AgCu$_2$Pt intermetallic (I$\bar{4}$m2) by LDA → density of electronic states g(E) within roughly 0.2 eV on either side of the Fermi level 0.340 states/eV per atom
Ti$_2$V$_2$CN$_3$ (Cmmm) by r2SCAN+rVV10 → density of electronic states g(E) within roughly 0.2 eV on either side of the Fermi level 0.502 states/eV per atom
Zn2GaAl (C2/m) by HSE03 → density of electronic states g(E) within roughly 0.2 eV on either side of the Fermi level 0.294 states/eV per atom, average Fermi velocity 14.04 10⁵ m/s
B1 indium(II) selenide by r2SCAN → density of electronic states g(E) within roughly 0.2 eV on either side of the Fermi level 0.486 states/eV per atom, average Fermi velocity 8.423 10⁵ m/s
vanadium gallium germanide V$_4$GaGe (P4/mmm), under biaxial strain of -2% in the (001) plane by PBEsol → density of electronic states g(E) within roughly 0.2 eV on either side of the Fermi level 0.726 states/eV per atom, E$_{strain}$ 11.56 meV atom⁻¹, average in-plane stress (tensile positive) -7.223 GPa
WNb5 (C2/m) by HSE06 → density of electronic states g(E) within roughly 0.2 eV on either side of the Fermi level 0.965 states/eV per atom
CoPdNi4 (P3m1), +2.4% uniaxial strain along [11-20] by r2SCAN+rVV10 → density of electronic states g(E) within roughly 0.2 eV on either side of the Fermi level 1.153 states/eV per atom, DOS spin polarization near E$_F$ -73.14 %, largest local spin magnetic moment μ$_{spin}$ 2.030 μB
alpha-nickel monosulfide by PBEsol → density of electronic states g(E) within roughly 0.2 eV on either side of the Fermi level 0.638 states/eV per atom, average Fermi velocity 3.557 10⁵ m/s, G$_{Hill}$ 22.71 GPa, Hill Young's modulus E$_H$ 65.04 GPa, E − E(R3m) 87.61 meV atom⁻¹, Voigt-Reuss-Hill Poisson ratio ν$_{VRH}$ 0.432
silver monofluoride (P6$_3$/mmc), +2.4% biaxial strain in (0001), no Poisson relaxation by LDA (remark: doubtful: it relaxed to a cell whose proportions differ from the given one's by over 8%) → density of electronic states g(E) within roughly 0.2 eV on either side of the Fermi level 0.339 states/eV per atom, average Fermi velocity 1.426 10⁵ m/s, E$_{strain}$ 6.588 meV atom⁻¹, average in-plane stress (tensile positive) 3.972 GPa
cubic tantalum monocarbide, +1.5% shear, axes [001] and [110] by LDA → density of electronic states g(E) within roughly 0.2 eV on either side of the Fermi level 0.309 states/eV per atom, average Fermi velocity 9.516 10⁵ m/s, direction-averaged Drude plasma frequency 8.333 eV, mean ρ$_0$ × λ over crystal directions 6.880 10⁻¹⁶ Ω m², E$_{strain}$ 1.509 meV atom⁻¹, shear component of the stress tensor 3.001 GPa [measured: unstrained TaC (Fm-3m): plasma energy = 7.9 eV (fit to optical phase data)]
Si$_2$CGe (P$\bar{4}$m2) by WC → density of electronic states g(E) within roughly 0.2 eV on either side of the Fermi level 0.093 states/eV per atom
CaMgSn intermetallic (P4/nmm) by SCAN → density of electronic states g(E) within roughly 0.2 eV on either side of the Fermi level 0.126 states/eV per atom
InNiSn intermetallic (P4$_2$/mmc) by PBEsol → density of electronic states g(E) within roughly 0.2 eV on either side of the Fermi level 0.434 states/eV per atom, G$_{Hill}$ 37.09 GPa, Hill Young's modulus E$_H$ 97.22 GPa, elastic stiffness constant C$_{11}$ 139.0 GPa, elastic stiffness constant C$_{12}$ 53.95 GPa, elastic stiffness constant C$_{13}$ 59.52 GPa
molybdenum monophosphide (P$\bar{6}$m2), under biaxial strain of +0.5% in the (0001) plane by OFR2 → density of electronic states g(E) within roughly 0.2 eV on either side of the Fermi level 0.410 states/eV per atom, average Fermi velocity 5.919 10⁵ m/s, E$_{strain}$ 0.766 meV atom⁻¹, average in-plane stress (tensile positive) 1.927 GPa
TaAgGa intermetallic (P4/nmm) by r2SCAN+SOC → density of electronic states g(E) within roughly 0.2 eV on either side of the Fermi level 0.498 states/eV per atom
Ti6Al2C (P4/mmm) by HSE06 → density of electronic states g(E) within roughly 0.2 eV on either side of the Fermi level 0.620 states/eV per atom, G$_{Hill}$ 92.65 GPa, Hill Young's modulus E$_H$ 228.9 GPa, elastic stiffness constant C$_{11}$ 270.4 GPa, elastic stiffness constant C$_{12}$ 85.09 GPa, elastic stiffness constant C$_{13}$ 94.56 GPa